Computed values

Ag2Ga2SeTe3 (space group C2) / DFT-PBEsol / formation energy -0.27 eV/atom
Sr4Mg3Al (space group P4/mmm), (110) slab, 11.4 Å thin film / hybrid DFT (HSE06) (remark: doubtful) / density of states within about 0.2 eV of the Fermi level 0.814 states/eV per atom
johachidolite CaAlB3O7 / hybrid DFT (HSE06) / lattice constant a 7.949 Å / lattice constant b 11.70 Å / lattice constant c 4.368 Å [experiment: a = 7.97, b = 11.722, c = 4.374 Å (diffraction, on the paper's own axes)]
ordered InP0.4Sb0.6 (space group Immm) / HISS / density of states within about 0.2 eV of the Fermi level 0.399 states/eV per atom
GaAl3N2As2 (space group Cmm2) / DFT-PBEsol / density of states within about 0.4 eV of the Fermi level 0.168 states/eV per atom
Sr2MgAg (space group P4/mmm), tin at the magnesium position, 1 in every 8 substituted / DFT (r2SCAN) / substitution energy -1.67 eV
RhCoZnSn (space group F-43m) / HISS / calculated band gap 0.00 eV
Hf3ZrSb2As2 (space group P3m1), neutral antisite antimony on the arsenic sublattice (next to 6 Hf), 32-atom supercell / DFT (r2SCAN) / density of states within about 0.4 eV of the Fermi level 0.289 states/eV per atom
KBiSTe (space group R3m) / DFT (r2SCAN) / electron effective mass 0.20 m_e
Ga2AlAsTe3 (space group Cm), (010) slab, 10.2 Å thin film / PET-OMat-S (machine-learned potential) / surface energy 0.31 J/m2
Rb2AgCoCl6 (space group P-3m1), (10-10) surface, 5.9 Å film / N12-SX / ionization potential 5.66 eV
Ti4Ir3 (space group P6_3/m), (10-10) slab, 12.9 Å thin film / optB88-vdW (remark: doubtful: it includes the strain energy of another functional's geometry) / surface energy 2.62 J/m2
Ag2SnSb (space group P2_1/m), neutral silver vacancy (site 2 of 2), 32-atom supercell / HISS / density of states within about 0.4 eV of the Fermi level 0.304 states/eV per atom
Sc5ZrAu4 (space group P4/mmm), (101) slab, 9.8 Å thin film / DFT (r2SCAN) / surface energy 1.55 J/m2
GeSi8C (space group Cm), tin at the silicon position (site 5 of 8), doped with 2.08% tin / MS0 / calculated widest gap near the Fermi level 0.207 eV / calculated gap between filled and empty levels 0.207 eV
TiCu3Al2 (space group P63/mmc) / DFT-PBEsol / bulk modulus 139 GPa
Fe5NiAl6 (space group Cmmm), (010) slab, 6.0 Å thin film / MS-PBEl / calculated band gap 0.00 eV
AgInGeS4 (space group I-4), zinc at the indium position, 1 in every 5 substituted / hybrid DFT (HSE06) / calculated widest gap near the Fermi level 2.685 eV / calculated gap between filled and empty levels 0.000 eV
La4SiP2Se (space group P-1) / DFT-PBEsol / density 5.478 g/cm³ / mean distance to the nearest neighbour 2.992 Å / lattice constant a 8.498 Å / lattice constant b 8.532 Å / lattice constant c 8.533 Å / mean distance from Si to its 6 nearest neighbours 3.018 Å
Ca3Ag2Zn (space group Cmmm), (100) surface, 10.2 Å film / DFT-PBEsol / mean distance to the nearest neighbour 3.016 Å / distance between the film's outermost nuclei 7.956 Å / shortest distance between two atoms 2.982 Å
C16 Al2Cu, tantalum at the copper position, doped with 12.5% tantalum / hybrid DFT (HSE06) / density of states within about 0.4 eV of the Fermi level 0.309 states/eV per atom
Ti4RuFe3 (space group P4/mmm), (110) slab, 10.4 Å thin film / r2SCAN+rVV10 / work function 4.66 eV
HfAs (space group R3m), neutral carbon in an interstitial position, 28-site supercell, μ_Hf at the Hf-rich limit / hybrid DFT (HSE06) (remark: doubtful: it includes the strain energy of another functional's geometry) / formation energy 3.03 eV
alpha-Ta, substitutional nickel dopant, 1 in every 32 substituted / optB88-vdW (remark: doubtful: it includes the strain energy of another functional's geometry) / substitution energy 0.06 eV